Computed values

Formula; Space group; Case; Functional; Remark; Result; measured
tin arsenide; I4mm; -; r²SCAN; -; E_f -0.07 eV/atom; -
MgTe; R-3m; neutral Te vacancy, 28-atom cell, Mg-rich; SevenNet-0 (machine-learned potential); doubtful: it includes the strain energy of another functional's geometry; formation enthalpy 1.15 eV; -
LuAuSi; P-6m2; -; r²SCAN; -; "lattice parameter along the a axis 4.282 Å; unit-cell edge length c 7.177 Å"; a = 4.267 Å (single crystal, single-crystal diffractometry)
Co2Ag(10-11) surface; P-3m1; 8.9 Å thick film; GGA-PBEsol; -; E_vac − EF 4.81 eV; -